[DFT-r2SCAN] LaPtAuSi₂ (P4/nmm, no. 129): cell volume per atom = 19 Å^3/atom
[DFT-r2SCAN] Mg₄Au₃Ge (C2/m, no. 12): cell volume per atom = 18 Å^3/atom
[MACE-MPA-0+D3(BJ) (machine-learned potential)] ordered In₀.₇₅Ga₀.₂₅Te₀.₇₅Se₀.₂₅ (Pm, no. 6): cell volume per atom = 32 Å^3/atom
[PET-OMat-S (machine-learned potential)] CsPbBr₃ (caesium lead bromide) (Cmcm, no. 63): cell volume per atom = 41 Å^3/atom; vs measured: CsPbBr3 (Pnma): volume 39.66 Å³/atom (293 K, diffraction)
[DFT-PBEsol] Rb₂AgTaS₄ (Fddd, no. 70): cell volume per atom = 29 Å^3/atom; vs measured: volume 29.64 Å³/atom (diffraction)
[DFT-PBEsol] InS (indium(II) sulfide) (I4/mcm, no. 140): cell volume per atom = 24 Å^3/atom; vs measured: InS (Pnnm): volume 23.29 Å³/atom (diffraction)
[DFT-PBEsol] Sc₃Pd₂Al₂Ga₂ (Pm, no. 6): cell volume per atom = 17 Å^3/atom
[r²SCAN+rVV10] PtTeS4 (P-1): cell volume per atom = 22 Å^3/atom
[DFT-r2SCAN] Ag₃AuS₂ (Ibam, no. 72) (remark: doubtful: it relaxed to a cell whose proportions differ from the given one's by over 8%): cell volume per atom = 20 Å^3/atom; vs measured: Ag3AuS2 (P4132): volume 19.13 Å³/atom (diffraction)
[PET-OMat-S+D3(BJ) (machine-learned potential)] InGaAl2P2SbAs (Cm): cell volume per atom = 24 Å^3/atom
[DFT-r2SCAN] Lu₃ScGe₄ (Cm, no. 8): cell volume per atom = 21 Å^3/atom
[vdW-DF-cx] rock-salt magnesium telluride: cell volume per atom = 27 Å^3/atom; vs measured: MgTe (P63mc): volume 32.42 Å³/atom (diffraction)
[DFT-HSE06] ordered GaP₀.₆As₀.₄ (Imm2, no. 44): cell volume per atom = 21 Å^3/atom
[DFT-HSE06] SrCaSn (F4̄3m, no. 216): cell volume per atom = 39 Å^3/atom; vs measured: SrCaSn (Pnma): volume 35.12 Å³/atom (diffraction)
[DFT-r2SCAN] ZrTiN2 (I41/amd): cell volume per atom = 11 Å^3/atom
[Stillinger-Weber (force field)] ordered Hg₀.₂Zn₀.₈Te (Imm2, no. 44): cell volume per atom = 29 Å^3/atom